Calculated properties

r²SCAN, harmonic gives cubic boron arsenide a highest phonon at Γ with LO-TO splitting of 699 cm⁻¹ and a TO phonon at Γ of 697 cm⁻¹. When BAs (F-43m) is measured, the zone-centre LO phonon is 714 cm⁻¹ (zinc blende, Raman scattering) and the zone-centre TO phonon is 704 cm⁻¹ (zincblende, 11B-dominated mode in natural-isotope BAs, no LO-TO splitting observed, Raman spectroscopy).

DFT (r2SCAN) predicts that 9R-barium ruthenate (space group R-3m) has a net magnetic moment of 0.13 μB/atom. Measurements on BaRuO3 (3C cubic perovskite, Pm-3m) find a saturation moment per atom of 0.16 μB.

rVV10 gives Bi3O4Cl (space group C2/c) a volume of 18.1 Å³/atom. Experiment gives Bi3O4Cl (C2/c) a volume of 18.66 Å³/atom (293 K, diffraction).

rev-vdW-DF2 gives beryllium (Be) (space group P6_3/mmc) a volume of 7.9 Å³/atom. In the lab, Be (P63/mmc) shows a volume of 8.11 Å³/atom (diffraction).

DFT (r2SCAN) predicts that zinc-blende ZnS (space group F-43m) has a calculated band gap of 2.69 eV. Experimentally, it has a band gap of 3.6 eV (sphalerite).

DFT (r2SCAN) gives grossular garnet Ca3Al2Si3O12 a longitudinal speed of sound of 9.36 km/s, a transverse speed of sound of 5.49 km/s and a Debye temperature of 831 K. Experimentally, it has a longitudinal speed of sound of 9.31 km/s (grossular (garnet)), a transverse speed of sound of 5.453 km/s (grossular garnet, 300 K, isotropic average from elastic moduli) and a Debye temperature of 816 K (single crystal, from elastic constants, mean sound speed from measured single-crystal elastic constants).

BEEF-vdW gives ytterbium (Yb) (space group Fm-3m) a longitudinal speed of sound of 2.11 km/s, a transverse speed of sound of 1.27 km/s and a Debye temperature of 117 K. In the lab, Yb (fcc, Fm-3m) shows a longitudinal speed of sound of 1820 m/s, or 1.82 km/s. In the lab, Yb (phase not stated) shows a Debye temperature of 117.6 K (4 K, calorimetric, effective value at T from lattice heat capacity, low-temperature calorimetry).

PBEsol, at 300 K with vibrations, on the crystal relaxed again in that predicts that alpha-lithium iridate has a volume of 9.1 Å³/atom.

DFT (PBE) predicts that rock-salt chromium nitride has a spin moment of Cr of 2.05 μB. Experiment gives CrN (Fm-3m) an ordered moment of 2.4 μB (for Cr, in the orthorhombic phase below the Néel point, by neutron diffraction).

revPBE predicts that green phase BaTm2CuO5 has an electronic permittivity of 6.20.

rev-vdW-DF2 gives spinel MnV2O4 a lattice constant a of 8.410 Å. In the lab, MnV2O4 (Fd-3m) shows a = 8.522 Å (cubic spinel, 298 K).

DFT (PBE) predicts that Re4Si7 (space group Cm) has a volume of 13.9 Å³/atom.